{"compound": "Mn2PtO6", "space_group": "C2/m", "method": "LDA", "enthalpy of formation [eV/atom]": -1.5}
{"compound": "PrSI", "space_group": "P21/c", "method": "PBE", "volume per atom [Å3/atom]": 32}
{"compound": "Cr2ThO6", "space_group": "C2/m", "method": "r2SCAN", "enthalpy of formation [eV/atom]": -2.8}
{"compound": "YCu3S3", "space_group": "R-3", "method": "HSE06", "calculated E_gap [eV]": 2.2, "measured": "YCu3S3 (trigonal, P-3): band gap = 1.78 eV (conductivity)"}
{"compound": "HfMoO4(SeO3)", "space_group": "P1", "method": "r2SCAN+D4", "CBM effective mass [m₀]": 3.72}
{"compound": "Nb6C3Te5", "space_group": "P31m", "method": "PBE", "enthalpy of formation [eV/atom]": -0.5}
{"compound": "Sr2OTe", "space_group": "P4/nmm", "method": "HSE06", "volume per atom [Å3/atom]": 27}
{"compound": "N2S3O2", "space_group": "C2/c", "method": "r2SCAN+D4", "net spin moment [μB per atom]": 0.0}
{"compound": "BaCrHO2", "space_group": "Ama2", "method": "r2SCAN", "enthalpy of formation [eV/atom]": -2.1}
{"compound": "Sc2Hf5O13", "space_group": "P1", "method": "r2SCAN", "calculated E_gap [eV]": 4.8}
{"compound": "UOCl3", "space_group": "Cmcm", "method": "r2SCAN+rVV10", "enthalpy of formation [eV/atom]": -2.4, "measured": "UOCl3 (phase not stated): formation enthalpy = -284.2 kcal/mol (298 K)"}
{"compound": "Rb4AuI3", "space_group": "I4/mmm", "method": "HSE06", "calculated smallest valence-to-conduction band separation at the same k-point [eV]": 4.26}
{"compound": "EuRh2Be3", "space_group": "P6/mmm", "method": "PBE", "enthalpy of formation [eV/atom]": -0.4}
{"compound": "rock-salt CaTe", "method": "r2SCAN", "crystal density [g/cm3]": 4.29, "formation energy with respect to competing phases [meV/atom]": -1006, "cohesive energy of the solid [eV/atom]": 4.10, "measured": "density = 4.33 g/cm³ (B1), cohesive energy = 662 kJ/mol (heats of formation)"}
{"compound": "InTe", "space_group": "Fm-3m", "method": "r2SCAN+rVV10", "volume per atom [Å3/atom]": 30, "measured": "volume = 29.22 Å³/atom (diffraction)"}
{"compound": "NaLiAu2S4", "space_group": "C2/m", "method": "HSE06", "calculated smallest valence-to-conduction band separation at the same k-point [eV]": 1.96, "crystal density [g/cm3]": 5.37, "formation energy with respect to competing phases [meV/atom]": 50}
{"compound": "LiMnP", "space_group": "P4/nmm", "method": "r2SCAN+rVV10", "net spin moment [μB per atom]": 0.0}
{"compound": "Cs5TlTe3", "space_group": "Cm", "method": "PBE", "volume per atom [Å3/atom]": 57}
{"compound": "La2Au3Sb", "space_group": "Pmm2", "method": "r2SCAN", "net spin moment [μB per atom]": 0.0}
{"compound": "ZnGa4TcTe8", "space_group": "P-4", "method": "r2SCAN+rVV10", "enthalpy of formation [eV/atom]": -0.2}
{"compound": "Sr2AuSb", "space_group": "Fm-3m", "method": "r2SCAN+rVV10", "net spin moment [μB per atom]": 0.0}
{"compound": "NaHfI5", "space_group": "Pnna", "method": "r2SCAN", "calculated smallest valence-to-conduction band separation at the same k-point [eV]": 2.29}
{"compound": "cubic perovskite CsCaBr3", "method": "the RPA on formation and cohesion (on PBEsol's orbitals)", "compound formation energy from RPA total energies [eV/atom]": -2.26, "RPA cohesive energy [eV/atom]": 3.30}
{"compound": "CuMn2F6", "space_group": "Cmc21", "method": "r2SCAN+U", "calculated E_gap [eV]": 0.6}